Computed values

1. Au1 Bi1 Te2 (space group R-3m): hybrid DFT (HSE06) density of states within about 0.2 eV of the Fermi level 0.257 states/eV per atom, mean Fermi velocity 8.512 10⁵ m/s
2. Mo1 Ta1 (space group Fd-3m): r2SCAN-L density of states within about 0.2 eV of the Fermi level 0.747 states/eV per atom, mean Fermi velocity 6.422 10⁵ m/s
3. Ge2 S1 Se2 Te1 (space group P3m1): LDA (VWN) density of states within about 0.2 eV of the Fermi level 0.453 states/eV per atom
4. Cu1 Ga5 Zr1 (space group P4/mmm): DFT (r2SCAN) density of states within about 0.2 eV of the Fermi level 0.343 states/eV per atom
5. Au1 Bi1 Sr1 (space group I41md): r2SCAN+D3(BJ) density of states within about 0.2 eV of the Fermi level 0.343 states/eV per atom
6. CdI2-type vanadium ditelluride: r2SCAN+D3(BJ)+SOC density of states within about 0.2 eV of the Fermi level 0.738 states/eV per atom, largest spin moment on one atom 1.605 μB, largest orbital moment on one atom, in size 0.049 μB
7. beta-erbium dihydride: hybrid DFT (HSE06) density of states within about 0.2 eV of the Fermi level 1.391 states/eV per atom, spin polarisation near the Fermi level -86.28 %, largest spin moment on one atom 2.804 μB; vs experiment: ordered moment = 2.75 μB (powder, for Er, 166Er Mössbauer hyperfine field)
8. Ni2 W3 (space group C2/m): DFT (r2SCAN) density of states within about 0.2 eV of the Fermi level 0.490 states/eV per atom, shear modulus (Hill average) 113.4 GPa, Young's modulus (Hill average) 300.5 GPa, Poisson's ratio (Hill average) 0.325, longitudinal speed of sound in a polycrystal 5.188 km/s, transverse speed of sound in a polycrystal 2.643 km/s
9. As1 Au2 Ca2 Sb1 (space group P3m1): DFT (r2SCAN) density of states within about 0.2 eV of the Fermi level 0.069 states/eV per atom, shear modulus (Hill average) 28.86 GPa, Young's modulus (Hill average) 74.27 GPa, elastic constant C11 142.5 GPa, elastic constant C12 81.62 GPa, elastic constant C13 22.90 GPa
10. Ag1 Cu2 Rh1 (space group Pmm2): hybrid DFT (HSE06) density of states within about 0.2 eV of the Fermi level 0.482 states/eV per atom, mean Fermi velocity 5.283 10⁵ m/s
11. Mo3Si2 (space group P4/mbm), on the lattice of Nb3Si2: DFT (r2SCAN) (remark: doubtful: the average over energy may be far from the value at the Fermi level itself, and can even change the other way) density of states within about 0.2 eV of the Fermi level 0.661 states/eV per atom
12. In5 N4 P1 (space group R3m), at 20 GPa: DFT (r2SCAN) density of states within about 0.2 eV of the Fermi level 0.058 states/eV per atom
13. Ag2 Ca1 Ga1 S4 (space group I-42m), on the lattice of SrAg2GaS4: hybrid DFT (HSE06) density of states within about 0.2 eV of the Fermi level 0.303 states/eV per atom
14. La1 Mg1 Ni2 P2 (space group P-3m1), -1% biaxial strain in the (11-20) plane: hybrid DFT (HSE06) density of states within about 0.2 eV of the Fermi level 0.319 states/eV per atom, energy relative to the unstrained cell 2.439 meV/atom, mean in-plane stress, positive in tension -2.520 GPa
15. Ag3Sn4 (space group R-3m): WC density of states within about 0.2 eV of the Fermi level 0.449 states/eV per atom
16. Fe1 Ge1 Os1 Rh1 (space group F-43m): DFT (LDA) density of states within about 0.2 eV of the Fermi level 0.939 states/eV per atom, mean Fermi velocity 2.379 10⁵ m/s, spin polarisation near the Fermi level -46.82 %, largest spin moment on one atom 2.890 μB
17. Sc3S4 (space group I4/mmm), -0.8% biaxial strain in the (100) plane: DFT (r2SCAN) density of states within about 0.2 eV of the Fermi level 0.269 states/eV per atom, energy relative to the unstrained cell 1.742 meV/atom, mean in-plane stress, positive in tension -1.857 GPa
18. In1 Pd1 (space group Pnma): TM density of states within about 0.2 eV of the Fermi level 0.362 states/eV per atom
19. Ag1 La2 Y1 (space group P4mm), on the lattice of MgLa2Y: DFT (LDA) density of states within about 0.2 eV of the Fermi level 1.369 states/eV per atom, mean Fermi velocity 2.950 10⁵ m/s
20. alpha-tin (space group Fd-3m), -2% uniaxial strain along [110]: DFT (PBEsol) density of states within about 0.2 eV of the Fermi level 0.072 states/eV per atom, energy relative to the unstrained cell 2.330 meV/atom, uniaxial stress, positive in tension -1.009 GPa
21. Al2 As2 B1 P1 (space group Immm): DFT (r2SCAN) density of states within about 0.2 eV of the Fermi level 0.356 states/eV per atom
22. C4 Mo2 Si1 Zr1 (space group P3m1), -0.5% biaxial strain in the (10-10) plane: hybrid DFT (HSE06) density of states within about 0.2 eV of the Fermi level 0.244 states/eV per atom, energy relative to the unstrained cell 0.515 meV/atom, mean in-plane stress, positive in tension -1.337 GPa
23. Al4 Y1 Zn1 (space group Immm): WC density of states within about 0.2 eV of the Fermi level 0.343 states/eV per atom
24. Ag4 Nb1 Pt1 (space group F-43m), on the lattice of NbPtCu4: hybrid DFT (HSE06) density of states within about 0.2 eV of the Fermi level 0.454 states/eV per atom
25. A15 Nb3Si (space group Pm-3n): optB86b-vdW density of states within about 0.2 eV of the Fermi level 1.360 states/eV per atom
26. Ba2 Ir1 O4 (space group I4/mmm), -0.5% biaxial strain in the (110) plane: SG4 density of states within about 0.2 eV of the Fermi level 0.520 states/eV per atom, energy relative to the unstrained cell 0.598 meV/atom, mean in-plane stress, positive in tension -1.081 GPa
27. Au3 Si1 Sr2 (space group R-3m): DFT (r2SCAN) density of states within about 0.2 eV of the Fermi level 0.355 states/eV per atom
28. Cu1 Ga1 La1 Pd1 (space group R3m): DFT (PBEsol) density of states within about 0.2 eV of the Fermi level 0.676 states/eV per atom, mean Fermi velocity 4.335 10⁵ m/s, shear modulus (Hill average) 27.85 GPa, Young's modulus (Hill average) 75.14 GPa, elastic constant C11 140.6 GPa, elastic constant C12 66.28 GPa
29. D022 NbPd3, +3.6% shear strain between [110] and [001]: revTPSS density of states within about 0.2 eV of the Fermi level 0.465 states/eV per atom, mean Fermi velocity 4.554 10⁵ m/s
30. BiGa3S2Te4 (space group R3m): SG4 density of states within about 0.2 eV of the Fermi level 0.297 states/eV per atom
31. Ni1 Se1 Te1 (space group P3m1), on the lattice of PdTeSe: DFT (LDA) density of states within about 0.2 eV of the Fermi level 0.489 states/eV per atom, mean Fermi velocity 5.048 10⁵ m/s
32. InGaTe2 (space group P4/mmm): DFT (PBEsol) density of states within about 0.2 eV of the Fermi level 0.452 states/eV per atom, mean Fermi velocity 7.882 10⁵ m/s, Drude plasma energy (mean over directions) 6.105 eV, Drude plasma energy (in the basal plane) 6.066 eV, Drude plasma energy (along c) 6.183 eV, resistivity times mean free path, ρλ (mean over directions) 12.97 10⁻¹⁶ Ω m²